cubic strontium hafnate by PBEsol → volume per atom 13.8 Å³ per atom
W$_3$Al [Fm$\bar{3}$m] by PW91 → volume per atom 15.8 Å³ per atom
AlLaTe$_3$ [I$\bar{4}$m2] by PBEsol → volume per atom 36.1 Å³ per atom
Pb$_2$ZrTiO$_6$ (PZT 50/50) [I4mm], (001) in-plane biaxial strain of -2% by PET-OMAD-S (machine-learned potential) → volume per atom 13.3 Å³ per atom
Al$_3$InSb$_2$As$_2$ [Amm2] by PBE+D4 → volume per atom 27.3 Å³ per atom
Ga$_2$TeSe [R3m], (0001) in-plane biaxial strain of -0.5% by PBE+D3(BJ) → volume per atom 27.0 Å³ per atom
SnSi$_2$O$_6$ [C2] by PBE → volume per atom 14.9 Å³ per atom
LiNiSn2 [P-3m1] by MACE-MPA-0 (machine-learned potential) → volume per atom 20.5 Å³ per atom
Cu$_4$SrBaO$_4$ [I$\bar{4}$m2] by PBEsol → volume per atom 15.4 Å³ per atom
K2SrH2Br2 [P4/mmm], at 4 GPa by PBE+D3(BJ) → volume per atom 25.6 Å³ per atom
Co$_2$GeWO$_7$ [Cm] by PBEsol → volume per atom 12.4 Å³ per atom
L10 ZnPt, pressure: 9 GPa by PBE → volume per atom 14.0 Å³ per atom [experiment: ZnPt (P4/mmm) at ambient pressure: volume = 14.40 Å³/atom (diffraction)]
MgCuPCl [R3m] by PBE+D3(BJ) → volume per atom 18.8 Å³ per atom
Mg2Pb [Fm-3m] by LDA → volume per atom 25.6 Å³ per atom [experiment: volume = 26.38 Å³/atom (293 K, diffraction)]
GeSiC$_2$ [P$\bar{6}$m2], (0001) in-plane biaxial strain of -0.75% by LDA → volume per atom 14.2 Å³ per atom
Ga2AlN2As [P3m1], +1.2% uniaxial strain along [11-20] by MACE-MPA-0 (machine-learned potential) → volume per atom 14.5 Å³ per atom
VHfSe$_4$ [P4/mmm] by PBE → volume per atom 21.9 Å³ per atom
zinc-blende cadmium selenide [F$\bar{4}$3m] by PBE → volume per atom 29.8 Å³ per atom [experiment: CdSe (P63mc): volume = 28.05 Å³/atom (diffraction)]
Pb$_2$Si$_3$CGe$_4$ [R3m] by PBE → volume per atom 23.4 Å³ per atom
NbCrN$_2$ [R$\bar{3}$m], pressure: 5 GPa by PBEsol → volume per atom 9.3 Å³ per atom
Ti$_3$ZrSe$_8$ [C222] by SevenNet-l3i5 (machine-learned potential) → volume per atom 23.3 Å³ per atom
cubic tin telluride by PBEsol → volume per atom 31.1 Å³ per atom [experiment: volume = 31.45 Å³/atom (diffraction)]
BaSnO3 [Imma], +1.6% uniaxial strain along [001] by PBEsol → volume per atom 14.2 Å³ per atom [experiment: unstrained BaSnO3 (Pm-3m): volume = 13.87 Å³/atom (diffraction)]
Ti$_3$ZrSi$_4$ [Pmmm] by PET-MAD-S 1.6 (machine-learned potential) → volume per atom 15.4 Å³ per atom
In$_2$GeGa$_2$Te$_5$ [R3m], (0001) in-plane biaxial strain of -1% by PET-OMat-S (machine-learned potential) → volume per atom 28.1 Å³ per atom
NbMnAgO$_4$ [P4$_1$22] by PBE+U → volume per atom 13.6 Å³ per atom
CoAl (cobalt aluminide) [P2$_1$3] by PET-OMAD-S (machine-learned potential) → volume per atom 11.7 Å³ per atom
TaFeSr$_2$O$_6$ [P4/mmm] by MACE-MPA-0 (machine-learned potential) → volume per atom 13.1 Å³ per atom [experiment: TaFeSr2O6 (P21/c): volume = 12.57 Å³/atom (diffraction)]
Sn$_2$SeTe [Amm2], (001) in-plane biaxial strain of +1.5% by LDA → volume per atom 28.6 Å³ per atom
Hg$_3$Cd$_3$SSe$_5$ [P3m1] by PBE → volume per atom 29.6 Å³ per atom
Co3NiSi8 [I4/mmm], -1% biaxial strain in the (001) plane by PBE → volume per atom 12.9 Å³ per atom
L21 Ru$_2$MnSi, (001) in-plane biaxial strain of -1.5% by PBEsol → volume per atom 12.3 Å³ per atom